With DFT-HSE06, we obtain for Ag2CdI4 (No. 111) a theoretical electronic band gap of 2.8 eV. Calculations on NiAg2Si (No. 139) with BLYP yield a theoretical electronic band gap of 0.0 eV. With DFT-PBEsol, we obtain for Au4InSn3 (No. 25) a theoretical electronic band gap of 0.0 eV. With evGW0@PBEsol, we obtain for ZnTe (No. 164) a theoretical electronic band gap of 1.8 eV. In experiments on ZnTe (phase not stated), the band gap is 2.26 eV (300 K, direct; zincblende and wurtzite not distinguished). With DFT-HSE06, we obtain for Mn2NiPt9 (No. 164) ((0001) biaxial strain, ε = +0.8%) a theoretical electronic band gap of 0.0 eV. Calculations on Pt2Pd3 (I4/mmm) (+1.5% biaxial strain in the (110) plane) with PBEsol+DMFT yield a theoretical electronic band gap of 0.0 eV. With DFT-HSE06, we obtain for Cd2InN (No. 166) (using the Mg2InN cell parameters) a theoretical electronic band gap of 0.0 eV. Calculations on GeSb2Te4 (R3m) (+2% biaxial strain in the (0001) plane, other dimensions held) with DFT-HSE06 yield a theoretical electronic band gap of 0.4 eV. Calculations on CsSnTlCl6 (No. 149) with evGW@r2SCAN yield a theoretical electronic band gap of 4.1 eV. Calculations on ilmenite-type MgGeO3 (R-3) (-1.5% biaxial strain in the (10-10) plane) with DFT-PBEsol yield a theoretical electronic band gap of 4.0 eV. Experimentally, unstrained MgGeO3 (Pbca) has an optical gap of 5.68 eV (polycrystal, 295 K, diffuse reflectance). Calculations on Ga5PAsSb3 (No. 160) (+1% axial strain in the [11-20] direction) with DFT-r2SCAN yield a theoretical electronic band gap of 0.0 eV. Calculations on Sc2Mn2RuSn (No. 12) with HISS yield a theoretical electronic band gap of 0.0 eV. Calculations on CdSn2Se2Te (No. 156) ((0001) biaxial strain, ε = +3%) with DFT-PBEsol yield a theoretical electronic band gap of 0.2 eV. With BLYP, we obtain for BaAu2Al3 (P6/mmm) a theoretical electronic band gap of 0.0 eV. Calculations on Ti2AgCu (No. 99) (using the Hf2AgCu cell parameters) with DFT-r2SCAN yield a theoretical electronic band gap of 0.0 eV. With DFT-HSE06, we obtain for ZrSiC2 (No. 186) ((0001)-plane biaxial strain: -2.25%, cell clamped out of plane) a theoretical electronic band gap of 1.5 eV. Calculations on GaPO4 (No. 63) (using the GaVO4 cell parameters) with DFT-HSE06 yield a theoretical electronic band gap of 4.3 eV. In the lab, unstrained GaPO4 (P3121) shows a band gap of 7.1 eV. Calculations on HfRhPtPd (No. 47) with DFT-PBEsol yield a theoretical electronic band gap of 0.0 eV. With DFT-HSE06, we obtain for BAlIn2N3P (No. 38) a theoretical electronic band gap of 1.1 eV. With PBE0, we obtain for AuNbF6 (No. 225) a theoretical electronic band gap of 4.8 eV. With GW (G0W0 from PBE), we obtain for InNbO3 (No. 99) a theoretical electronic band gap of 2.3 eV. With r2SCAN+rVV10, we obtain for CaPbWO6 (No. 149) (using the SrPbWO6 cell parameters) a theoretical electronic band gap of 1.9 eV. Calculations on CdPb3S2Se2 (No. 25) with DFT-r2SCAN yield a theoretical electronic band gap of 0.2 eV. With r2SCANh, we obtain for In5AlSb5As (No. 156) a theoretical electronic band gap of 0.2 eV.